EuMnO2 (R-3m)
functional: DFT-PBE
remark: not the ground state
net moment: 2.9 μB per atom

Al4GaN12P7 (P3m1)
functional: DFT-PBEsol
remark: without LO-TO splitting
top optical phonon: 1021 cm⁻¹

Sc3AlN4 (C2/m)
functional: DFT-r2SCAN
volume: 11 Å³ per atom

ordered Sn0.25Si0.75O2 (P3m1)
functional: DFT-PBEsol
volume: 20 Å³ per atom

MgAl7 (R-3m)
functional: PBE+D3
density of states at the Fermi level: 0.372 states/eV per atom

Sc2GaN3 (Immm), at 20 GPa
functional: DFT-PBE
lattice constant a: 3.062 Å
lattice constant b: 4.377 Å
lattice constant c: 9.068 Å
density: 5.510 g/cm³
mean distance to the nearest neighbour: 2.135 Å
shortest distance from Ga to its first shell of neighbours: 2.121 Å

GeN2Zn (R3m), +1% uniaxial strain along [0001]
functional: DFT-PBEsol
lattice constant a: 3.177 Å
lattice constant c: 15.91 Å
density: 5.946 g/cm³
mean distance to the nearest neighbour: 1.875 Å
longest distance from N to its first shell of neighbours: 2.099 Å
mean transverse strain: -0.200 %

Cd3SeTe2 (Imm2), +1.5% biaxial strain in the (010) plane
functional: HSE06@PBE
calculated smallest direct gap: 1.140 eV

AlInN4Y2 (P3m1), P3m1 order with 40% unlike pairs
functional: DFT-PBEsol
lattice constant a: 3.596 Å
lattice constant c: 10.97 Å
density: 5.076 g/cm³
mean distance to the nearest neighbour: 2.082 Å

InGaN2 (P3m1)
functional: HSEsol
calculated smallest direct gap: 1.359 eV
measured: In0.5Ga0.5N (alloy, wurtzite, P63mc): band gap 1.75 eV (film, 295 K, optical absorption)

Nb2V2CN3 (Cm), -2% uniaxial strain along [001]
functional: DFT-PBE
density of states within about 0.2 eV of the Fermi level: 0.464 states/eV per atom
energy relative to the unstrained cell: 4.762 meV/atom
uniaxial stress, positive in tension: -7.666 GPa

GaInO4Zn (R3m)
functional: PBE+D3(BJ)
calculated band gap: 1.4 eV
measured: GaInO4Zn (R-3m): band gap 3.27 eV (powder, optical gap)

Gd2O2Te (I4/mmm)
functional: DFT-PBEsol
mean electron mass: 3.62 electron masses

AlO6Sc3 (R-3)
functional: MACE-MPA-0 (machine-learned potential)
energy of formation: -3.5 eV per atom

rock-salt AgF (Fm-3m)
functional: DFT-PBE
lattice constant a: 5.011 Å
density: 6.698 g/cm³
mean distance to the nearest neighbour: 2.505 Å
measured: a = 4.92 Å (cF8), density 7.076 g/cm³ (293 K)

Au2Sr (P6/mmm), -1.5% biaxial strain in the (0001) plane
functional: DFT-PBE
density of states within about 0.2 eV of the Fermi level: 0.336 states/eV per atom
mean Fermi velocity: 7.901 10⁵ m/s
energy relative to the unstrained cell: 5.277 meV/atom
mean in-plane stress, positive in tension: -2.051 GPa

Al2AsGaSb2 (Imm2)
functional: DFT-PBEsol
remark: without LO-TO splitting
top optical phonon: 347 cm⁻¹

trirutile MgO6Ta2
functional: DFT-PBE
hole mass (harmonic mean over directions): 1.852 m_e

GeSSnTe (R3m), -3.6% biaxial strain in the (0001) plane
functional: DFT-PBEsol
energy relative to the unstrained cell: 19.65 meV/atom
mean in-plane stress, positive in tension: -3.351 GPa

O2Sn (I4/m), -1.6% uniaxial strain along [001]
functional: rigid-ion Morse (force field)
volume: 15 Å³ per atom
measured: unstrained O2Sn (P42/mnm): volume 11.91 Å³/atom (diffraction)

AsBi (R3m)
functional: PW91
volume: 29 Å³ per atom

Ag6AuIn4Ni (Cm), -2% biaxial strain in the (010) plane
functional: PET-OMAD-S (machine-learned potential)
energy relative to the unstrained cell: 6.026 meV/atom
mean in-plane stress, positive in tension: -2.837 GPa

SSeW, 2D sheet, +1% uniaxial strain in its plane, at right angles to a shortest lattice vector
functional: DFT-PBEsol
lowest optical phonon at the zone centre (negative if imaginary): 111.2 cm⁻¹

Sn2SiGeSe8, sheet, +2.4% biaxial strain in its plane
functional: DFT-PBE
remark: doubtful: the gap is so narrow that the bands may be inverted
hole mass (harmonic mean over directions): 0.477 m_e

SnZrReSe6 (P3m1)
functional: DFT-PBEsol
density of states within about 0.2 eV of the Fermi level: 0.361 states/eV per atom
spin polarisation near the Fermi level: 45.02 %
largest spin moment on one atom: 0.781 μB

ordered Ge0.5Si0.5O2 (P21/c), +0.75% uniaxial strain along [001]
functional: HSE06@PBE
calculated band gap: 5.1 eV

C3NZr4 (Pm-3m)
functional: DFT-PBEsol
volume: 12 Å³ per atom

O3Pr2 (P-3m1)
functional: DFT-PBEsol
lattice constant a: 3.780 Å
lattice constant c: 5.858 Å
density: 7.554 g/cm³
mean distance to the nearest neighbour: 2.342 Å
shortest distance from Pr to its first shell of neighbours: 2.277 Å
longest distance from Pr to its first shell of neighbours: 2.604 Å
measured: a = 3.858, c = 6.012 Å (hexagonal), density 7.07 g/cm³ (hexagonal)

PRu2 (Fm-3m)
functional: PET-OMat-S (machine-learned potential)
shear modulus (Hill average): 55.31 GPa
Young's modulus (Hill average): 153.7 GPa
elastic constant C11: 393.7 GPa
elastic constant C12: 151.7 GPa
elastic constant C44: 30.72 GPa
Poisson's ratio (Hill average): 0.390

MoSi6W2 (C222), -0.75% biaxial strain in the (001) plane
functional: DFT-PBEsol
volume: 13 Å³ per atom

ordered Sn0.5Si0.5O2 (P-3m1)
functional: DFT-PBE
density: 2.611 g/cm³
mean distance to the nearest neighbour: 1.742 Å
lattice constant a: 5.582 Å
lattice constant c: 9.937 Å
mean distance from the Sn site to its 4 nearest neighbours: 1.889 Å

Hf3LaLiO9Pb (P3m1)
functional: DFT-PBE
volume: 14 Å³ per atom